monoclinic Ca₃Co₄Ga₂ (space group C2/m)
functional: PBEsol
density of states within about 0.2 eV of the Fermi level: 0.569 states/eV per atom
spin polarisation near the Fermi level: -8.73 %
shear modulus (Hill average): 30.50 GPa
Young's modulus (Hill average): 80.68 GPa
largest spin moment on one atom: 1.138 μB
Poisson's ratio (Hill average): 0.323

TiRuIrSn (space group Imm2)
functional: MACE-MPA-0 (machine-learned potential)
shear modulus (Hill average): 95.85 GPa
Young's modulus (Hill average): 252.6 GPa
elastic constant C11: 333.4 GPa
elastic constant C12: 179.3 GPa
elastic constant C13: 184.8 GPa
elastic constant C33: 316.1 GPa

orthorhombic Pd₂Co₂Ni₂Si₃ (space group Amm2)
functional: SevenNet-0 (machine-learned potential)
shear modulus (Hill average): 51.76 GPa
Young's modulus (Hill average): 142.6 GPa
highest zone-centre vibration of the computed cell: 408.5 cm⁻¹
Poisson's ratio (Hill average): 0.378
longitudinal speed of sound in a polycrystal: 5.715 km/s
transverse speed of sound in a polycrystal: 2.532 km/s

tetragonal Y₄ScAg₅ (space group P4/mmm), (110) facet, 9.9 Å film
functional: HSE03
remark: doubtful: it includes the strain energy of another functional's geometry
surface energy: 1.06 J/m2

tetragonal Cr₂NiB₂ (space group P4/mbm), C_B center, 1 in 16
functional: BLYP
density of states within about 0.4 eV of the Fermi level: 0.755 states/eV per atom

rhombohedral Rh₃InGaS₂ (space group R3̄m)
functional: HSE06
theoretical band gap: 0.00 eV

tetragonal HfW₃N₂ (space group P4mm)
functional: PBEsol
elastic constant C33: 561.0 GPa
elastic constant C44: 144.6 GPa
Poisson's ratio (Hill average): 0.286

SiGe7N16 (space group R-3)
functional: PBEsol
volume: 8.4 Å³/atom

SrAg2Si2 (space group I4/mmm), Ba substituting for Sr, 1 in 5
functional: r²SCAN
density of states within about 0.4 eV of the Fermi level: 0.302 states/eV per atom

triclinic Ca₄Cu (space group P1̄), neutral V_Ca center (7-fold site), 30-atom cell
functional: r²SCAN
density of states within about 0.4 eV of the Fermi level: 0.881 states/eV per atom

TiWN2 (space group P3m1), (11-20) surface, 7.6 Å film
functional: PBEsol
work function: 3.68 eV

trigonal Ag₅Cu₄ (space group P31m), (101̄0) facet, 16.5 Å film
functional: HSE06
remark: doubtful: it includes the strain energy of another functional's geometry
surface energy: 0.97 J/m2

orthorhombic Pd₂In (space group Pnma), Ni_Pd center (site 1 of 2), 1 in 16
functional: r²SCAN
lattice constant a: 5.622 Å
lattice constant b: 4.225 Å
lattice constant c: 8.257 Å
mean distance from the doped site to its 12 nearest neighbours: 2.828 Å
change in volume per atom: -1.046 %

ZrAuNi4 (space group F-43m)
functional: r²SCAN
density: 11.15 g/cm³
mean distance to the nearest neighbour: 2.529 Å
lattice constant a: 6.779 Å
mean distance from Ni to its 6 nearest neighbours: 2.397 Å

rhombohedral Po, (101̄1) facet, 13.1 Å film
functional: PBEsol
density of states within about 0.2 eV of the Fermi level: 0.555 states/eV per atom

tetragonal PrRuGe (space group P4/nmm)
functional: PBEsol
net moment: 0.75 μB/atom

orthorhombic SiS₂, Pt_Si center, 1 in 16
functional: M06-SX
theoretical widest gap near the Fermi level: 2.320 eV
theoretical gap between filled and empty levels: 2.320 eV

rhombohedral PbSnO₃ (space group R3̄), (112̄0) facet, 8.2 Å film
functional: HSE12s+SOC
theoretical smallest direct gap: 3.902 eV
lab value: bulk PbSnO3 (Fd-3m): band gap 2.8 eV (powder, UV-vis diffuse reflectance)

orthorhombic ScTi₅Co₆ (space group Immm)
functional: PBEsol
energy of formation: -0.40 eV/atom

monoclinic Ca₃Ir₂Si₄ (space group C2/m)
functional: TASK
density of states within about 0.4 eV of the Fermi level: 0.358 states/eV per atom

Cr4SnSe8 (space group F-43m), neutral Sn-on-Se antisite (3-fold site), 26-atom cell
functional: LDA
density of states within about 0.4 eV of the Fermi level: 0.464 states/eV per atom
spin polarisation near the Fermi level: 12.70 %
net spin moment of the cell: 21.62 μB
largest spin moment on one atom: 2.850 μB

monoclinic TiRuO₃ (space group P2₁/m), (010) facet, 11.0 Å film
functional: r²SCAN
theoretical band gap: 0.42 eV

trigonal LaYGa₂Al₂ (space group P3̄m1), neutral V_Al center, 24-atom cell, from the pure elements
functional: PBEsol
defect formation energy: 1.59 eV

Ag2CuAl2 (space group R3m)
functional: PBEsol
density of states within about 0.2 eV of the Fermi level: 0.235 states/eV per atom
shear modulus (Hill average): 44.74 GPa
Young's modulus (Hill average): 118.5 GPa
elastic constant C11: 169.3 GPa
elastic constant C12: 82.48 GPa
elastic constant C13: 77.12 GPa